triclinic Pb7S3Se3Te (P1), Ga substitutional on Pb (site 2 of 7), 1 of 14 replaced / r²SCAN+SOC / calculated largest energy gap near the Fermi level: 0.476 eV / calculated energy separation between the highest filled and lowest empty states: 0.000 eV
tetragonal CaNiPN (P4/nmm), (100) face, 9.0-Å-thick slab / HSEsol / vacuum work function: 3.27 eV
rhombohedral Ta6Ru7 (R-3m), neutral Ta-site vacancy (16-fold site), 52-atom supercell, Ta-rich conditions / GGA-PBEsol / E_form: 2.94 eV
monoclinic Ca5MgS6 (C2/m) / SG4 (remark: doubtful: it includes the strain energy of another functional's geometry) / enthalpy of formation: -1.97 eV per atom
tetragonal AuInSn (P4_2/mmc), Ge substitutional on Sn, dopant: Ge, 25% / r2SCAN meta-GGA / doped-site bond distance d_avg, averaged over the 4 nearest neighbours: 2.777 Å / atomic volume change ΔΩ/Ω_0: -2.331 %
orthorhombic AsS (P2_12_12_1), neutral S interstitial, 32 atoms per supercell / HISS / calculated largest energy gap near the Fermi level: 2.401 eV / calculated energy separation between the highest filled and lowest empty states: 2.401 eV [experiment: undoped AsS (realgar, P21/c): optical gap 2.4 eV (photoconductivity)]
BaLa2Zn3 (P4/mmm), (110) surface, 8.0 Å film / r²SCAN+SOC / vacuum work function: 2.81 eV
chalcopyrite ZnGeP2 / PET-OMat-S (machine-learned potential) / V/N: 20.5 Å³/atom [experiment: volume 20.05 Å³/atom (diffraction)]
orthorhombic LaNiGe2 (Pnma), (010) face, 10.5-Å-thick slab / PET-OMat-S (machine-learned potential) / specific surface energy: 0.96 J/m2
Zr2Mo3Ge4 (P21/c) / r2SCAN meta-GGA / minimum interatomic distance: 2.519 Å
monoclinic Rb2AgCl7 (C2/m) / GGA-PBEsol / directionally averaged hole effective mass (harmonic mean): 2.042 mₑ / G_Hill: 4.60 GPa / Young's modulus E in the Hill approximation: 12.24 GPa / Voigt-Reuss-Hill Poisson ratio ν_VRH: 0.330 / isotropic aggregate V_P: 2.463 km s⁻¹
orthorhombic ZrPtGa2 (Pnma), (001) face, 9.8-Å-thick slab / r2SCAN meta-GGA / vacuum work function: 4.01 eV
trigonal ScNiAl (P31m), Ga substitutional on Al, 1 of 9 replaced / optB88-vdW (remark: doubtful: it includes the strain energy of another functional's geometry) / ΔE_sub: 0.04 eV
In5GaP4As2 (P3m1), neutral As-on-In antisite (site 5 of 5), 36-atom cell / HSE06 hybrid DFT / calculated largest energy gap near the Fermi level: 0.355 eV / calculated energy separation between the highest filled and lowest empty states: 0.355 eV / total magnetic moment per cell: 0.000 μ_B / highest spin magnetic moment among all atomic sites: 0.000 μ_B
monoclinic FrVTe2 (C2/c), Cs substitutional on Fr, dopant: Cs, 25% / r2SCAN meta-GGA / total magnetic moment per cell: 8 μ_B / highest spin magnetic moment among all atomic sites: 2.103 μ_B
tetragonal CaIrP (I4_1md), (110) face, 11.7-Å-thick slab / GGA-PBEsol / specific surface energy: 1.22 J/m2